| formula | symmetry | case | method | remark | result | measured |
|---|---|---|---|---|---|---|
| 3R-GaSe | - | two-dimensional structure, 1L | r2SCAN+D3(BJ) | - | E_vac − E_CBM 3.6 eV | GaSe (phase not stated): electron affinity 3.35 eV |
| intermetallic LiAg2Al | Fm-3m | neutral V_Ag center, 32-atom supercell | LDA | - | average DOS within approximately ±0.4 eV of the Fermi level 0.289 states/eV per atom | - |
| Ga3Te2Se | Cm | two-dimensional structure, 2L | HSE06@PBE | - | calculated min. direct gap 1.974 eV | Ga3Te2Se (alloy, C2/m): band gap 1.78 eV (nanostructure, room-temperature photoluminescence) |
| intermetallic Sc2FeCoRh2 | C2/m | - | LDA | - | average DOS within approximately ±0.4 eV of the Fermi level 0.957 states/eV per atom; spin polarization around the Fermi energy -15.25 %; largest local magnetic moment (spin contribution) 2.201 μ_B | - |
| platinum tin molybdenum selenide (PtSnMoSe6) | R3 | two-dimensional structure, 1L | rev-vdW-DF2 | doubtful | ionization energy 5.4 eV | - |
| intermetallic MgSc | R-3m | - | r2SCAN | - | average DOS within approximately ±0.4 eV of the Fermi level 0.922 states/eV per atom | - |
| BiBr3 | C2/m | sheet, 1 layer | r2SCAN+D3(BJ) | - | ionization energy 7.5 eV | - |
| TaNbAl6 | C2/m | (010) surface, 7.7 Å film | PBEsol | - | average DOS within approximately ±0.2 eV of the Fermi level 0.572 states/eV per atom | - |
| Al3GaP4 | Cm | (010) surface, 9.6 Å film | PBE0@PBE | - | calculated min. direct gap 3.305 eV | - |
| vanadium silicide (VSi) | Amm2 | (010)-oriented surface, 6.0 Å thin film | PBE | - | electron work function 4.0 eV | - |
| BiSbSeTe2 | - | Sn_Sb center in a sheet, 1 of 4 replaced | PBE | doubtful: it includes the strain energy of another functional's geometry | substitution energy 0.1 eV | - |
| Li2HOI | Pnma | - | HSE06 | - | calculated E_gap 5.4 eV | - |
| ordered Ta0.5Nb0.5P | P1 | S_P center (site 3 of 4), 1 of 12 replaced | r2SCAN | - | unit cell dimension a 3.332 Å; cell length b 6.166 Å; c-axis lattice parameter 6.652 Å; mean distance between the dopant and its 6 nearest neighbours 2.535 Å; change in cell volume per atom -0.303 % | - |
| MnSiO4 | Cmmm | neutral V_Si center, 36-atom supercell, referenced to the pure elements | PBE | - | ΔE_f 11.5 eV | - |
| ZrTiO4 | C2/m | (100) surface, 15.2 Å film | revPBE | - | E_vac − E_CBM 3.6 eV | - |
| cadmium mercury zinc sulfide (CdHgZnS3) | Cm | - | PET-OMat-S (machine-learned potential) | without LO-TO splitting | highest-frequency Γ mode without LO–TO splitting 294 cm-1 | - |